Calculated properties

Within DFT (PBEsol), spinel ZnIn2O4 (Fd-3m) (+2% uniaxial strain along [110], other dimensions held) is found to have an average electron effective mass of 0.17 m0.
Within DFT (PBEsol), cesium lead tin iodide (Cs₂PbSnI₆) (No. 83) (-1% (001) biaxial strain) is found to have an average electron effective mass of 0.13 m0.
Within DFT (PBEsol), Sc₂BiO₄Br (No. 123) is found to have an average electron effective mass of 0.85 m0.
GeSi11 (P-4m2) was studied in DFT-LDA (remark: doubtful), where its average electron effective mass equals 0.26 m0.
ordered Ga₀.₅Al₀.₅N (No. 8) was studied in revPBE+D3, where its average electron effective mass equals 0.24 m0.
ordered Al₀.₇₅In₀.₂₅N (No. 139) was studied in DFT (PBEsol) (remark: doubtful), where its average electron effective mass equals 0.33 m0.
Within PBE+D3(BJ), ordered Sn₀.₅Si₀.₅O₂ (No. 109) is found to have an average electron effective mass of 0.26 m0.
K₃NaS₂O₈ (No. 164) was studied in GLLB-SC, where its average electron effective mass equals 0.57 m0.
Within DFT (PBEsol), Cd2Zn3S4Se (R3m) (on the lattice of Mg2Zn3S4Se) is found to have an average electron effective mass of 0.14 m0.
TaSbO5 (I4mm) was studied in DFT (PBE), where its average electron effective mass equals 0.94 m0.
Within r2SCAN meta-GGA, SrPbTiSnO₆ (No. 47) (remark: doubtful) is found to have an average electron effective mass of 1.10 m0.
Within GFN1-xTB (tight binding), Ti₃GeO₈ (No. 65) (+2.4% (010) biaxial strain) (remark: doubtful) is found to have an average electron effective mass of 1.71 m0.
GaSBr (No. 59) was studied in rVV10 (remark: doubtful), where its average electron effective mass equals 0.64 m0.
In4PAs3 (I-42m) was studied in mBJ, where its average electron effective mass equals 0.05 m0.
alpha-Si₃N₄ (No. 159) was studied in DFT (PBEsol), where its average electron effective mass equals 0.69 m0. In the lab, Si3N4 (amorphous) shows an electron mass of 0.5 m_e (film, approximate value).
Within DFT (PBEsol), barium strontium titanium oxide (BaSrTi₂O₆) (No. 8) (sheared by +1.5% between the [100] and [010] axes) is found to have an average electron effective mass of 0.65 m0.
Within DFT (PBEsol), titanium oxide (TiO₂) (No. 227) (-2.4% (001) biaxial strain) is found to have an average electron effective mass of 0.91 m0. As measured, unstrained TiO2 (anatase, I41/amd) has an electron mass of 1 m_e (approximate).
LiSbS₂ (No. 156) was studied in DFT (PBEsol), where its average electron effective mass equals 0.85 m0.
lanthanum scandium oxide (LaScO₃) (No. 167) (at 6 gigapascals) was studied in SCAN, where its average electron effective mass equals 1.10 m0.
K2SeO (P-6m2) was studied in DFT (PBE), where its average electron effective mass equals 1.71 m0.
Within optB86b-vdW, Sc3BN4 (Pm) (at 9 GPa) is found to have an average electron effective mass of 0.88 m0.
Within DFT (PBEsol), barium calcium titanium oxide (BaCaTi₂O₆) (No. 38) (keeping the BaSrTi₂O₆ lattice) is found to have an average electron effective mass of 0.71 m0.
3R-MoSe₂ was studied in LDA (VWN), where its average electron effective mass equals 0.54 m0. As measured, MoSe2 (1H monolayer, P63/mmc) has an electron mass of 0.8 m_e (monolayer, temperature dependence of Shubnikov-de Haas oscillation amplitude).
Ce3HfO8 (C2/m) was studied in DFT (PBEsol) (remark: doubtful), where its average electron effective mass equals 6.28 m0.